Simulation summary

Within r2SCAN meta-GGA, bct Sn (I4/mmm) is found to have an atomic volume of 27.2 Å^3/atom. In the lab, it shows a volume of 29.51 Å³/atom (diffraction). Within HSE06@PBE, a 2D sheet of Sb2Se2Te (in-plane strain: +0.8%, biaxial) is found to have a calculated electronic band gap of 1.06 eV. Within DFT (PBE), NbTiGe2 (Pmm2) is found to have a mean density of states in a window of roughly ±0.2 eV centred on E_F of 0.525 states/eV per atom and an average band velocity magnitude at E_F of 5.129 10⁵ m/s. Within LDA (VWN), Al4CuPd (P4/mmm) is found to have a mean density of states in a window of roughly ±0.2 eV centred on E_F of 0.347 states/eV per atom. Within PET-OMat-S (machine-learned potential), Sc2O3 (R-3c) (-3% uniaxial deformation along [1-100], cell otherwise fixed) is found to have a lowest optical-branch frequency at the BZ center (negative for an imaginary mode) of 198.4 cm^-1. Zn5STe4 (R3m) was studied in DFT (PBEsol), where its electron effective mass m* equals 0.11 m₀. Within BLYP, MnIr (Pm-3m) (at the lattice parameters of IrAl) is found to have a mean density of states in a window of roughly ±0.2 eV centred on E_F of 0.861 states/eV per atom, an average band velocity magnitude at E_F of 3.412 10⁵ m/s, a spin polarisation of the electronic states near the Fermi level of 78.16 % and a highest spin moment of any atom of 3.280 μB. Within DFT (PBEsol), Ga2Y3N5 (C2/m) is found to have an electron effective mass m* of 0.39 m₀. Within DFT-LDA, Sn3S4Se2 (P3m1) is found to have an electron effective mass m* of 0.32 m₀. Within DFT (PBEsol), ordered InP0.125As0.875 (I-42m) ((110) in-plane biaxial strain of +1.5%) is found to have a perpendicular strain ε_⊥ along the (110) normal of -1.071 %. Within r2SCAN meta-GGA, FeCo (Pm-3m) (on the lattice of FePd) is found to have a magnetic moment per atom of 2.48 Bohr magnetons per atom. In the lab, unstrained FeCo (CuZn type, Pm-3m) shows a saturation moment per atom of 2.35 μB (0 K, ordered state). V6CN5 (P2/m) ((001) in-plane biaxial strain of +2%) was studied in DFT-LDA, where its mean density of states in a window of roughly ±0.4 eV centred on E_F equals 0.831 states/eV per atom. half-Heusler NiTiSi (at the lattice parameters of VNiSi) was studied in DFT (PBEsol), where its magnetic moment per atom equals 0.00 Bohr magnetons per atom. CrReCo2P2 (Pmn21) was studied in DFT (PBE), where its heat of formation equals -0.47 eV/atom. Pt2Al (I4/mmm) was studied in r2SCAN meta-GGA, where its atomic volume equals 14.6 Å^3/atom. Within MACE-MPA-0 (machine-learned potential), GaIn2As2Sb (P-3m1) ((0001) in-plane biaxial strain of -0.8%) is found to have an E_strain of 0.646 meV/atom and an average in-plane normal stress (+ tensile, − compressive) of -0.556 GPa. Within DFT-LDA, Ga3AlSc2N6 (P2/m) (at the lattice parameters of Sc2AlIn3N6) (remark: doubtful: a control may not isolate what it is meant to, or may not be quite as described) is found to have a calculated electronic band gap of 0.43 eV. Within DFT (PBE), ordered Mg0.5Zn0.5F2 (I41/amd) (at the lattice parameters of CdZnF4) is found to have a calculated electronic band gap of 3.60 eV. Within DFT (PBE), TaNbRu2 (P4/mmm) is found to have a B_0 of 235 GPa. Within MACE-MPA-0 (machine-learned potential), rock-salt VN (Fm-3m) is found to have a B_0 of 290 GPa. Measurements on VN (B1, Fm-3m) find a bulk modulus of 268 GPa (film on MgO substrate, may not reflect bulk value). Within DFT (PBE), HgMgSeTe (P3m1) (remark: doubtful: the gap is so narrow that the bands may be inverted) is found to have an electron effective mass m* of 0.04 m₀. LiAsO2 (R-3m) was studied in PBE+D3(BJ), where its atomic volume equals 10.6 Å^3/atom. Within DFT (PBE), Hf2LaKO6 (I-42m) (+3% uniaxial deformation along [001], cell otherwise fixed) is found to have an E_strain of 11.41 meV/atom and an axial stress under uniaxial loading (tensile positive) of 8.663 GPa. Ba3In2O3Se3 (Imm2) was studied in PBE+D3 (remark: doubtful), where its directional harmonic mean hole mass ⟨1/m_h*⟩⁻¹ equals 0.608 m₀.